First-principles data

Within r²SCAN+rVV10, scheelite-type lead molybdate is found to have an energy of formation of -2.00 eV per atom. Experiment gives it a formation enthalpy of -1053 kJ/mol, or -1.819 eV/atom (298 K, Kubaschewski's thermochemical tables).
Within r2SCAN, ScNi3 (P4_12_12) is found to have a bulk modulus of 163 GPa.
Rb3Ba2La3Pt4Zn4C12 (P-3m1) was studied in r²SCAN+rVV10, where its density equals 6.00 g/cm³, its energy above competing phases equals 27 meV/atom, its cohesive energy equals 5.54 eV/atom and its states at Fermi level equals 0.43 per eV per atom.
Within r2SCAN, inverse trirutile Cr2WO6 is found to have a volume of 10.3 Å³ per atom. In the lab, Cr2WO6 (P42/mnm) shows a volume of 10.35 Å³/atom (diffraction).
Cs4Sc3O6 (P-31m) was studied in r2SCAN, where its bulk modulus equals 26 GPa.
Within HSEsol, calcium pyrotantalate (Fd-3m) is found to have a calculated band gap of 3.86 eV.
KLa2ThSb2Te2 (R-3m) was studied in r²SCAN+rVV10, where its bulk modulus equals 43 GPa.
Sr5N3 (Cmcm) was studied in r²SCAN+rVV10 (remark: the magnetic order is undecided), where its net moment equals 0.09 μB per atom.